First-principles data

Compound  Symmetry  Case  experimental value  Method  Remark  Result
orthorhombic yttrium fluoride  -  -  -  r2SCAN meta-GGA  -  E_ST (hole) 1.56 eV; energy of the self-trapped hole level above the valence band maximum 4.21 eV
Bi2Zn5Si4F36  P-3, no. 147  -  -  HSE06+D3  -  atomic volume 12.1 Å3/atom
Rb2K2In2O3  P-1  -  -  r2SCAN meta-GGA  -  r2SCAN-calculated ε_inf 4.44
BaPaIr2  Pmmn, no. 59  -  -  r2SCAN meta-GGA  -  atomic volume 25.8 Å3/atom
H3CO–Si(O)(O)–Si–H dimers at −1% strain  -  -  -  VASP (PBE, initial state)  -  Si 2p CLS (left atom) 1.47 eV; right-atom Si 2p core level shift -0.06 eV
ThPb3  Pm-3m  (110) surface  -  DFT (PBE)  -  specific surface energy 0.59 J/m2
Ru: the Ru(0001) surface with 1 C and 1 O added, structure 8f48d9  -  -  -  Ours   (PBEsol)  -  energy relative to the starting structure -1.11 eV
aluminum oxyfluoride  Pmn2_1, no. 31  -  -  HSE06 hybrid DFT  -  calculated smallest valence-to-conduction band separation at the same k-point 6.48 eV
Ti Σ7(21-30) GB + 2Re  -  -  -  Ours   (PBE)  -  grain-boundary energy γ_GB -0.391 J/m2; work per unit area to separate the interface into two free surfaces 3.76 J/m2; ΔE_seg -1.15 eV per solute
cesium hexafluoroaurate  P3m1, no. 156  -  -  r2SCAN meta-GGA  -  E_ST (hole) 0.75 eV; energy of the self-trapped hole level above the valence band maximum 1.88 eV
SiO2: α-quartz with 1 B, 2 O and 1 H added, structure 81e25e  -  -  -  Ours   (PBEsol)  -  energy relative to the starting structure -13.63 eV
Zn3AsI3  Pm, no. 6  -  -  r2SCAN meta-GGA  -  formation energy per atom -0.55 eV/atom
BaAu2O4  Cmmm, no. 65  -  BaAu2O4 (I41/a): volume = 15.14 Å³/atom (diffraction)  r2SCAN+rVV10  -  atomic volume 17.1 Å3/atom
LiSrPd(11-20) slab  P6_3/mmc, no. 194  alternate slab termination  -  r2SCAN meta-GGA  -  workfunction 2.92 eV
LaLuSe2S  P2_1/m, no. 11  -  -  HSE06 hybrid DFT  -  calculated E_g 2.10 eV
AcCoSb2  P4/nmm, no. 129  -  -  r2SCAN meta-GGA  the magnetic order is undecided  maximum on-site magnetic moment 1.35 μ_B; saturation magnetisation μ_0M_s 0.00 T; magnitude of the spin polarisation P at the Fermi energy 0.0 %; energy by which FM order is favored over the best competing order -1 meV per magnetic atom